## tetragonal Fe2PtCoNi4 (space group P4/mmm)
MACE-MPA-0 (machine-learned potential) results
stiffness matrix element C44: 132.3 GPa
Poisson's ratio (Voigt–Reuss–Hill average): 0.292
longitudinal wave speed c_L in a polycrystal: 5.825 km/s
polycrystalline shear wave velocity: 3.157 km/s
Θ_D (elastic): 459.4 K

## orthorhombic Cr3Fe5 (space group Cmmm)
mBEEF results
remark: doubtful
magnetization M: 0.69 μB/atom

## trigonal SrPb2Te3 (space group P-3m1)
r²SCAN results
CBM effective mass: 0.20 mₑ

## monoclinic CsGaSe3 (space group Cc)
HSE results
calculated band gap: 2.84 eV
measured: CsGaSe3 (monoclinic, one-dimensional chains with diselenide units, P21/c): band gap = 2.17 eV (powder, UV/vis diffuse reflectance)

## tetragonal Fe2PtAl3 (space group P4/mmm), +2% axial strain in the [100] direction
GGA-PBEsol results
V/N: 12.3 Å^3/atom

## As2SeSBr2 (space group Pm)
HSE06+D3 results
calculated direct band gap: 1.773 eV

## rhombohedral In3Ga2P2Sb3 (space group R3m)
PET-OMat-S (machine-learned potential) results
remark: without LO-TO splitting
highest Γ-point phonon frequency: 295 cm^-1

## trigonal Ba3CaRu2Se9 (space group P-3m1)
r²SCAN results
V/N: 27.0 Å^3/atom